Simulation summary

Fe3Ni5 (R-3m); r²SCAN; volume 11.0 Å3/atom
Al8P7As (Fmm2); r²SCAN; volume 20.8 Å3/atom
Hf2Sn3Te10 (C2/m); rev-vdW-DF2; volume 31.3 Å3/atom
CuCNS (P63mc); r²SCAN; volume 16.9 Å3/atom [experiment: CuCNS (Pbca): volume = 16.53 Å³/atom (diffraction)]
Pb2HfSnO6 (Fm-3m); r²SCAN; volume 13.8 Å3/atom
Cd3PtGa3Ge2 (P-62m); LAK; volume 20.1 Å3/atom
Co4Ni4N (I4/mmm), uniaxial strain ∥ [001]: +3.6%; SevenNet-l3i5 (machine-learned potential); volume 10.5 Å3/atom
elemental phosphorus (R-3m), uniaxial strain ∥ [0001]: +1.2%; LDA; volume 22.0 Å3/atom [experiment: unstrained P (Cmce): volume = 19.03 Å³/atom (293 K, diffraction)]